Simulation summary

| Formula | Space group | Case | experiment | Theory | Theoretical bandgap [eV] |
|---|---|---|---|---|---|
| Sr5Se4Te | I4/m | - | - | DD-r2SCANH | 3.6 |
| Ba2In2O5 | I-42m | - | Ba2In2O5 (Ima2): optical gap 2.94 eV (at an unstated temperature, by diffuse reflectance spectroscopy, on a polycrystal) | HLE16 | 2.5 |
| Na4H4TeS3 | Cm | - | - | MS1 | 1.3 |
| AgSiAs | R3m | on the lattice of AgSiP | - | DFT-PBEsol | 0.0 |
| ZnSc2In | Cmcm | - | - | r2SCAN+rVV10+SOC | 0.0 |
| CdMg3Se4 | R-3m | - | - | hybrid DFT (HSE06) | 1.9 |
| KNa2P | Pmmn | (001) plane strained biaxially by +0.75% | - | RS-DDH | 1.1 |
| Zr3TiTa4Si4 | Amm2 | - | - | DFT (r2SCAN) | 0.0 |
| SrInAlTe4 | P4/nbm | - | - | hybrid DFT (HSE06) | 1.5 |
| Al3BP4 | Pmm2 | - | - | hybrid DFT (HSE06) | 1.7 |
| Ir5Al3 | Cmmm | on the lattice of Pt5Al3 | - | MN12-SX | 0.0 |
| Mg4ZnS3Se2 | R3m | (0001) plane strained biaxially by +1% | - | DFT-PBEsol | 2.1 |
| Mg2CdZnS4 | P-4m2 | - | - | r2SCAN+D3(BJ) | 2.9 |
| wurtzite BP | P6_3mc | biaxially strained by -3% in the (0001) plane, cell otherwise fixed | unstrained BP (F-43m): band gap 2.1 eV | M06-HF | 5.0 |
| SiSn | P6_3mc | - | - | r2SCANh | 1.1 |
| Rh5Au | P4/mmm | at the lattice parameters of Pt5Au | - | DFT (LDA) | 0.0 |
| AuCu2PS4 | I-42m | - | - | B1WC | 1.8 |
| MoPd6Al | P4/mmm | - | - | HISS | 0.0 |
| Al5As4Sb | I-4 | uniaxial strain ε = +1.6% along [001] | - | SCAN | 1.6 |
| KNaCa2Br6 | R3 | at the lattice parameters of KNaSr2Br6 | - | hybrid DFT (HSE06) | 5.5 |
| Y2PtAl3 | R-3m | - | - | hybrid DFT (HSE06) | 0.0 |
| Mg6AgSn | P4/mmm | - | - | DFT (r2SCAN) | 0.0 |
| TiN | P6_3/mmc | - | TiN (rock-salt (B1), Fm-3m): band gap 0 eV (a metal, no gap) | PBEsol+DMFT | 0.0 |
| CsO | Cmce | uniaxial strain ε = +0.75% along [010] | - | DFT-PBEsol | 1.9 |